In$_{2}$PF [P4/nmm] by PBEsol → volumetric mass density 5.596 g/cm3, mean nearest-neighbour distance 2.530 Å, lattice parameter a 3.814 Å, unit cell dimension c 11.41 Å, mean P-site bond distance (CN = 5) 2.707 Å
NaAlTe2 [I4/mcm] by PBEsol → volumetric mass density 4.528 g/cm3, mean nearest-neighbour distance 2.834 Å, lattice parameter a 8.126 Å, unit cell dimension c 6.780 Å, mean Al-site bond distance (CN = 4) 2.648 Å; vs expt.: a = 8.31 Å
AlCo [P6$_{3}$/mmc], NSP calculation by PBEsol → lattice parameter a 2.673 Å, unit cell dimension c 7.697 Å, volumetric mass density 5.991 g/cm3, mean nearest-neighbour distance 2.467 Å; vs expt.: AlCo (cubic, Pm-3m): density 6.04 g/cm³ (theoretical density)
rutile TiO$_{2}$, biaxial ε$_{∥}$ = +0.5%, (001) plane by revPBE → atomic volume 11 Å³/atom; vs expt.: unstrained TiO2 (P42/mnm): volume 10.38 Å³/atom (diffraction)
ScAlB2N4 [Pm] by SevenNet-0 (machine-learned potential) → atomic volume 9 Å³/atom
B2 TiPt [Pm-3m] by PBEsol → atomic volume 15 Å³/atom; vs expt.: volume 16.26 Å³/atom (diffraction)
CuNaH$_{2}$Se$_{2}$ [C2] by PBEsol (remark: without LO-TO splitting) → top zone-centre optical mode 2103 1/cm
SnSe, 2D form, biaxially strained in plane by -2% by GLLB-SC → conduction-band effective mass 0.12 m_e
ordered In0.6Ga0.2Al0.2Sb [Cm], -1.5% biaxial strain in the (100) plane by PBE → lattice parameter a 15.18 Å, b-axis lattice constant 4.513 Å, unit cell dimension c 11.02 Å, volumetric mass density 5.260 g/cm3, mean nearest-neighbour distance 2.730 Å, shortest Ga–X distance (X in the first shell) 2.668 Å
Zr3NbO8 [Pmmm] by SevenNet-l3i5 (machine-learned potential) → isotropic shear modulus μ (Hill approximation) 82.29 GPa, VRH Young's modulus 223.1 GPa, Poisson's ratio ν$_{H}$ in the Hill approximation 0.356, v$_{L}$ (polycrystal) 7.768 km/s, aggregate shear-wave velocity V$_{S}$ 3.677 km/s, θ$_{D}$ from elastic constants 549.8 K
A15 Nb3Si [Pm-3n], at 2 GPa by PBEsol → density of states N(E) averaged over approximately E$_{F}$ ± 0.2 eV 1.269 states/eV per atom
Pd$_{4}$SiGe$_{3}$ [I4mm] by MACE-MPA-0 (machine-learned potential) (remark: without LO-TO splitting) → top zone-centre optical mode 285 1/cm
CaCoSn2O6 [C2/c] by PBE+U → atomic volume 13 Å³/atom
H$_{2}$NiO$_{2}$ [P$\bar{3}$m1] by rVV10 → net magnetization 0.4 μB per atom
NiPtCoW [Pmmm] by MACE-MPA-0 (machine-learned potential) → atomic volume 13 Å³/atom
MgCo6P4 [P-6m2], -1% uniaxial strain along [0001] by LDA → density of states N(E) averaged over approximately E$_{F}$ ± 0.4 eV 0.583 states/eV per atom
FeCu$_{3}$Na$_{4}$F$_{12}$ [Amm2] by PBE+U → formation energy -2.4 eV atom⁻¹
SnZrSSe$_{3}$, 2D form, uniaxially strained by +1.2% along a shortest lattice vector by vdW-DF-C09 → E$_{vac}$ − E$_{F}$ 6.0 eV
TiTaS$_{2}$Se$_{2}$ [C2/m], biaxial ε$_{∥}$ = -0.75%, (100) plane by PBE+D3(BJ) → largest Ta–ligand distance in the first coordination shell 2.569 Å, lattice strain Δd/d$_{0}$ of the (100) planes 0.318 %
Zr$_{2}$LaKO$_{6}$ [I$\bar{4}$2m], +4.5% biaxial strain parallel to (100), zero out-of-plane strain by PBEsol → harmonic mean of the directional hole effective masses 1.450 m_e, strain energy 60.55 meV/atom, ⟨σ$_{∥}$⟩ (tension positive) 14.46 GPa
MoWO$_{6}$, 2D form, biaxially strained in plane by +4.5% by r²SCAN → calculated bandgap energy 2.4 eV
NbBiSr$_{2}$O$_{6}$ [P4/mmm] by MACE-MPA-0 (machine-learned potential) → atomic volume 16 Å³/atom
rock-salt MgSe [Fm-3m] by CHGNet 0.3.0 (machine-learned potential) → compression modulus 61 GPa; vs expt.: bulk modulus 62.8 GPa (powder, energy-dispersive X-ray diffraction under pressure)
yellow InI$_{3}$, biaxial ε$_{∥}$ = +3%, (001) plane by rev-vdW-DF2 → atomic volume 44 Å³/atom
AgRu$_{2}$Ta [Fm$\bar{3}$m] by PBE → density of states N(E) averaged over approximately E$_{F}$ ± 0.2 eV 1.351 states/eV per atom, avg. Fermi velocity v$_{F}$ 2.884 10⁵ m/s
Ga$_{4}$ZnMgO$_{8}$ [F$\bar{4}$3m], biaxial ε$_{∥}$ = -2.4%, (110) plane by SevenNet-l3i5 (machine-learned potential) → atomic volume 10 Å³/atom
Ruddlesden-Popper ZrSr$_{2}$O$_{4}$, biaxial ε$_{∥}$ = +2.4%, (001) plane by revTPSS → calculated bandgap energy 3.0 eV
Ag [C2/m], biaxial ε$_{∥}$ = -1.2%, (001) plane by EAM (force field) (remark: doubtful) → strain energy 1.259 meV/atom, ⟨σ$_{∥}$⟩ (tension positive) -1.016 GPa
TaNbN2 [Pmm2], at 1.5 GPa by PBEsol → largest N–ligand distance in the first coordination shell 2.230 Å, ΔV/V -0.428 %
tetragonal CoLa$_{2}$O$_{4}$ [I4/mmm], biaxial ε$_{∥}$ = +2%, (110) plane by PBE → atomic volume 14 Å³/atom; vs expt.: unstrained CoLa2O4 (Cmce): volume 13.50 Å³/atom (diffraction)
Ni2Ge [P63/mmc], at 3 GPa by MACE-MPA-0 (machine-learned potential) → atomic volume 12 Å³/atom
Al$_{2}$MgCGe [P3m1] by PBE → lattice parameter a 3.767 Å, unit cell dimension c 6.420 Å, volumetric mass density 3.430 g/cm3, mean nearest-neighbour distance 2.300 Å